Boltzmann equation in the hybrid HSE06 run on LiTaO2 (lithium tantalum oxide) [P63/mmc], temperature: 300 finished: HSE06 lattice thermal conductivity κ_lat at 300 K, averaged over x, y and z = 23.2 W/m-K, mean frequency-normalised phonon linewidth at 300 K from HSE06 Boltzmann transport = 2.10 %, coherence (tunnelling) conductivity normalised to total κL at 300 K (HSE06 + BTE) = 0.52 %
r2SCAN run on SnBe2SiP4 [I-4] finished: K0 = 88 GPa
phonons alone in r2SCAN, at 300 K run on MgCu2Ge (magnesium copper germanide) [I41/amd] finished: electron MFP at 300 K from r²SCAN = 12.2 nm
r2SCAN run on Mo2ZnGa7 intermetallic [R-3m] finished: heat of formation = -0.05 eV atom⁻¹
r2SCAN run on TlGa3Al4I16 (thallium gallium aluminum iodide) [P1] finished: ρ_calc = 3.95 g/cc, energy relative to the most stable decomposition products = -1 meV/atom, E_coh per atom = 2.57 eV atom⁻¹
r2SCAN run on RuBe2 intermetallic [P-62m] finished: ρ_calc = 6.27 g/cc, E_coh per atom = 4.61 eV atom⁻¹, total density of states (TDOS) at EF = 0.46 per eV per atom
vdW-DF3-opt2 run on PdTe3 (palladium telluride) [R-3m] finished: average volume per atom = 26.1 Å³/atom
r2SCAN run on YNi4P2 (yttrium nickel phosphide) [P42/mnm] finished: average volume per atom = 12.7 Å³/atom
r2SCAN run on Sr2Ti2O5 (strontium titanium oxide) [P42/mmc] (remark: the magnetic order is undecided) finished: maximum local magnetic moment = 0.22 μ_B, μ_0M_s = 0.04 T, modulus of the electron spin polarization P(EF) = 51 %, FM stabilisation energy against the most favourable competing order = 0.0 meV per magnetic atom
r2SCAN run on Y3InS2 (yttrium indium sulfide) [P63/mmc] finished: ρ(300 K) = 109.8 micro-ohm cm
r2SCAN+rVV10 run on Ta2MoO8 (tantalum molybdenum oxide) [Cmm2] finished: ρ_calc = 7.52 g/cc, energy relative to the most stable decomposition products = 4 meV/atom, E_coh per atom = 6.88 eV atom⁻¹
r2SCAN run on Hf2ON2 [P-3c1], (01-12) surface finished: surface energy γ = 1.68 J/m2
r2SCAN run on GaTi2N MAX phase finished: average volume per atom = 12.9 Å³/atom
r2SCAN run on Pd5Zn2In2 [P-3m1], (11-20) surface finished: WF = 4.60 eV
PBE0 run on Cs2LiTaO4 [Pm-3n] finished: electronic dielectric constant = 2.35, frequency of the lowest Γ-point optical mode = -35 cm-1, highest Γ-point phonon frequency including LO–TO splitting = 875 cm-1
r2SCAN run on Na3Au5S4 (sodium gold sulfide) [R-3m] finished: shear modulus = 9 GPa, tensile modulus = 25 GPa
r2SCAN run on Tb4YN3 (terbium yttrium nitride) [R3m] finished: highest Γ-point phonon frequency without LO–TO splitting = 499 cm-1, wavenumber of the softest optical phonon = 15 cm-1, in-phase vibration frequency of Y and its periodic replicas = 164 cm-1
r2SCAN run on PbGa4Ge3Sb4O24 [Pmm2] finished: computed VBM–CBM gap = 1.65 eV
HSE06 run on HfSiO4 [I41/amd], temperature: 300 finished: BTE-predicted c-direction phonon thermal conductivity κph at 300 K in HSE06 = 22.09 W/m-K; vs observed: thermal conductivity 11 W/(m K) (polycrystal, 295 K)
r2SCAN run on Pt5ZnAs [P4/mmm] finished: smallest principal plasma frequency = 4.23 eV, largest plasma energy ħω_p along any direction = 4.28 eV, Drude plasma frequency for E ∥ a = 4.28 eV, plasma energy along the b direction = 4.28 eV, Drude plasma frequency for E ∥ c = 4.23 eV, Fermi velocity (RMS average) = 4.89 10⁵ m/s
r2SCAN run on La4InS3 (lanthanum indium sulfide) [Pm-3m] finished: shear modulus = 39 GPa, tensile modulus = 99 GPa
HSE06, with r2SCAN's spin-orbit correction run on FeGeSi30 [P1] finished: computed energy gap of the photodiode's absorbing layer = 1.23 eV
r2SCAN run on AlZn3PS3 [Amm2] finished: heat of formation = -0.92 eV atom⁻¹
r2SCAN run on Co4K2AsTe3 [Amm2] finished: K0 = 32 GPa